Computed values

| compound | space group | case | observed | functional | calculated smallest direct gap [eV] |
|---|---|---|---|---|---|
| zinc-blende ZnS | - | +1% uniaxial strain along [110], other dimensions held | unstrained ZnS (cubic, F-43m): band gap 3.68 eV (298 K) | GW (G0W0@PBE) | 3.056 |
| MgAl4SnN6 | Cm | - | - | TPSS | 2.440 |
| ordered Mg0.5Zn0.5O | No. 122 | -0.5% biaxial strain in the (100) plane | Mg0.5Zn0.5O (alloy, P63mc): band gap 4.5 eV (film) | PBE+D3 | 2.053 |
| As2 B5 P3 | No. 160 | +3% biaxial strain in the (0001) plane, other dimensions held | - | LDA | 2.372 |